DFT results

[DFT-PBEsol] Ga2Al4N5P in P3m1: electronic density of states near the Fermi level (within about 0.4 eV) = 0.074 states/eV per atom
[HISS] Hf4CO3 in P4/mmm, tetragonal, with the lattice vectors of Hf4CN3: calculated band gap = 0.0 eV
[HISS] Ir5Co3 in P4/mmm, tetragonal (remark: doubtful: the cell isn't fully relaxed): mean atomic volume = 14 Å³/atom
[DFT-PBEsol] Ba2MgCdZn2Se6 in C2/m, +1.6% biaxial strain in the (010) plane, other dimensions held: calculated band gap = 1.9 eV
[DFT-r2SCAN] Hf2Mo2CN3 in P4/mmm, tetragonal: mean atomic volume = 11 Å³/atom
[DFT-r2SCAN] Mg2SiO4 in P-3m1 (remark: without LO-TO splitting): top zone-centre optical mode = 986 cm⁻¹; vs measured: Mg2SiO4 (spinel, Fd-3m): highest zone-centre phonon = 837 cm⁻¹ (powder, micro-Raman)
[PET-OMAD-S (machine-learned potential)] Li2YSbSe4 in P2/m, monoclinic: mean atomic volume = 22 Å³/atom
[r2SCAN+D3(BJ)] AgNCO in Cmcm, orthorhombic, -0.8% (010) biaxial strain: unit-cell parameter a = 3.663 Å, cell length b = 10.99 Å, cell parameter along the c axis = 5.779 Å, D_calc = 4.280 g/cm³, average nearest-neighbor distance ⟨d_NN⟩ = 1.433 Å, smallest first-neighbour distance of nitrogen = 1.175 Å; vs measured: AgNCO (Cmcm): a = 3.88, b = 10.752, c = 5.804 Å (crystal structure redetermination, on the paper's own axes); unstrained AgNCO (orthorhombic, Cmcm): density = 4.107 g/cm³ (single crystal, X-ray density, X-ray diffraction)
[sX-LDA] BaHBrCl in Pm, monoclinic, -1% (001) biaxial strain: calculated minimum vertical band gap = 5.823 eV
[r2SCAN+D3(BJ)] Hf2H4Se3S in Cm (remark: doubtful: the cell and its end members may not have kept one structure): ΔH_mix relative to HfH2Se2 (C2/m) and HfH2S2 (C2/m) = 0.405 meV per atom
[DFT-PBEsol] Ba2SrBi2 in P-3m1, trigonal: C44 = 13.68 GPa, Voigt-Reuss-Hill Poisson ratio ν_VRH = 0.315, aggregate compressional wave velocity V_P = 2.633 km s⁻¹, aggregate shear-wave velocity V_S = 1.368 km s⁻¹, Debye characteristic temperature from elastic data = 130.0 K
[DFT-HSE06] MgTiZnGa in Pmmm, orthorhombic: aggregate shear-wave velocity V_S = 3.436 km s⁻¹, Debye characteristic temperature from elastic data = 447.5 K
[MACE-MPA-0 (machine-learned potential)] GaN in P42/mnm, tetragonal: mean atomic volume = 12 Å³/atom; vs measured: GaN (P63mc): volume = 11.52 Å³/atom (diffraction)
[evGW0@PBEsol] NbIrSn in F-43m: calculated band gap = 1.0 eV
[DFT-r2SCAN] Ti4IrCu in P4/mmm, tetragonal: wavenumber of the lowest-lying optical phonon at the Brillouin zone centre (negative if imaginary) = 97.69 cm⁻¹
[DFT-r2SCAN] SrNi2As2 in I4/mmm, tetragonal, +1.5% (100) biaxial strain: electronic density of states near the Fermi level (within about 0.2 eV) = 0.623 states/eV per atom, E_strain = 3.440 meV per atom, average in-plane stress (tensile positive) = 2.004 GPa
[rigid-ion Morse (force field)] Sr3Sc2O6 in I4/mmm, tetragonal: C44 = 33.13 GPa, Voigt-Reuss-Hill Poisson ratio ν_VRH = 0.312, aggregate compressional wave velocity V_P = 6.157 km s⁻¹, aggregate shear-wave velocity V_S = 3.220 km s⁻¹, Debye characteristic temperature from elastic data = 430.5 K
[DFT-HSE06] Sc4ZrRh in P4/mmm: electronic density of states near the Fermi level (within about 0.2 eV) = 0.799 states/eV per atom
[DFT-PBEsol] TiVMoIr in F-43m, cubic: Debye characteristic temperature from elastic data = 449.9 K
[DFT-PBEsol] ordered MgS0.5Se0.5 in P-4m2, tetragonal, uniaxial strain ε = -2.4% along [001]: E_strain = 1.011 meV per atom, uniaxial stress (tension positive) = -0.521 GPa
[DFT-HSE06] cubic Laves phase YIr2 (remark: without LO-TO splitting): top zone-centre optical mode = 217 cm⁻¹
[DFT-PBEsol] KBiTe2 in R-3m (remark: without LO-TO splitting): top zone-centre optical mode = 130 cm⁻¹
[DFT-PBEsol] Sn3Si5GeC3 in Cm, monoclinic, -1.5% (001) biaxial strain: E_strain = 6.255 meV per atom, average in-plane stress (tensile positive) = -3.688 GPa
[DFT-PBEsol] CaVNiAs2 in I-4m2, tetragonal: D_calc = 5.667 g/cm³, average nearest-neighbor distance ⟨d_NN⟩ = 2.536 Å, unit-cell parameter a = 3.906 Å, cell parameter along the c axis = 11.51 Å, ⟨d⟩ from the Ca site to its 20 NNs = 3.431 Å